formula & space group & system & theory & remark & result & measured \\
\hline
rhombohedral Mg$_{4}$Zn$_{3}$O$_{7}$ & R-3m & R-3m site ordering, fraction of unlike pairs = 43% & rigid-ion Morse (force field) & - & energy relative to the R-3m order with 14% unlike pairs -0.270 meV/atom & - \\
orthorhombic Cd$_{7}$Cu & Cmmm & - & DFT (PBEsol) & without LO-TO splitting & highest zone-center phonon frequency 161 cm-1 & - \\
tetragonal NbIrGa$_{5}$ & P4/mmm & lattice fixed to that of ZrIrGa$_{5}$ & LAK & - & density of states within about 0.2 eV of the Fermi level 0.453 states/eV per atom & - \\
monoclinic BaSbAs & P2$_{1}$/m & - & DFT (PBEsol) & - & volume 31.3 Å³/atom & - \\
monoclinic AuAg$_{2}$Sn$_{4}$ & C2/m & under biaxial strain of -1.5% in the (001) plane & HSE06 hybrid DFT & - & computed band gap 0.00 eV & - \\
monoclinic C$_{12}$H$_{14}$N$_{4}$O$_{2}$ & P2$_{1}$/c & - & HSE06+D3 & - & lattice constant a 8.300 Å; lattice constant b 8.322 Å; lattice constant c 9.420 Å; density 1.452 g/cm³; mean distance to the nearest neighbour 1.149 Å; β of the conventional cell 120.1 ° & a = 8.165, b = 8.7 Å (288 K, X-ray diffraction, on the paper's own axes) \\
YF3 & P63/mmc & - & BEEF-vdW & - & hole mass (harmonic mean over directions) 2.568 m_e & - \\
ZrPd5In & P4/mmm & - & DFT (PBEsol) & - & bulk modulus 152 GPa & - \\